Formula, Space group, Functional, Largest local spin magnetic moment μ_spin [μ_B], experiment
NdGaO3, Pnma, PBEsol, 2.831, "ordered moment = 1.1 μB (for Nd, roughly, below about 1 K, by neutron diffraction, on a powder)"
CaRuO4, I41/amd, vdW-DF-cx, 0.931, -